DFT results

compound & space group & system & method & result & measured \\
\hline
rock-salt samarium monosulphide & Fm-3m & 4f states included as valence states & RPBE & elastic constant C11 118 GPa; elastic constant C13 12.0 GPa; elastic constant C33 118 GPa; elastic constant C44 28.1 GPa; elastic constant C66 28.1 GPa & C11 122 GPa, C44 25.5 GPa \\
L12 AuCu3 & - & - & r2SCAN+D3 & formation energy 0.0 eV per atom & formation enthalpy -26.8 kJ/mol (L12) \\
CeRu4P12 & Im-3 & - & BLYP & spin moment of Ce 0.32 μB & - \\
chromium(III) oxychloride & Pmmn & - & LDA & volume 15 Å³ per atom & - \\
Hg3Bi2S2Cl8 & C2/m & - & PBE0 & formation energy -0.8 eV per atom & - \\
fluorite cadmium(II) fluoride & Fm-3m & - & HSEsol & calculated band gap 5.1 eV & band gap 8.0 eV (approximate) \\
frankdicksonite (barium fluoride) & - & r2SCAN-optimized structure & HSE06, changed by as much as spin-orbit coupling changes the semilocal one & calculated band gap 8.8 eV & band gap 10.5 eV \\
AgVO8I2 & Pccn & - & r2SCANh & calculated least direct gap 2.46 eV & - \\